Comparing methods with experiment: lattice constant a

YFeCo3B (P6/mmm)
- calculated, PBE: 5.05 Å
- calculated, r2SCAN: 5.039 Å
- experiment: 5.066 Å (CeCo4B type, 298 K)

tetragonal MoO2
- calculated, PBEsol: 4.619 Å
- calculated, LDA: 4.851 Å
- calculated, PBE: 4.67 Å
- experiment: 4.847 Å (diffraction)

Ba2UCrO6 (Fm-3m)
- calculated, PBEsol: 8.24 Å
- experiment: 8.297 Å (experimental value quoted from Galasso)

C40 VSi2 (P6422)
- calculated, PBEsol: 4.526 Å
- calculated, r2SCAN: 4.534 Å
- calculated, BEEF-vdW: 4.553 Å
- experiment: 4.56 Å (C40)
- experiment: 4.571 Å
- experiment: 4.562 Å (hexagonal)
- experiment: 4.6 Å (hexagonal)

SnAu (P63/mmc)
- calculated, PBEsol: 4.741 Å
- experiment: 4.35 Å (NiAs type (B8))

HgIn2Te4 (I-4)
- calculated, LDA: 6.137 Å
- experiment: 6.186 Å (defect chalcopyrite, 298 K, structure assignment marked uncertain)
- experiment: 6.18 Å
- experiment: 6.17 Å (defect chalcopyrite, 298 K)

RbMo3Te3 (P63/m)
- calculated, PBEsol: 9.825 Å
- experiment: 9.812 Å
- experiment: 9.76 Å

BaHo2PdO5 (P4/mbm)
- calculated, PBEsol: 6.463 Å
- experiment: 6.522 Å (diffraction)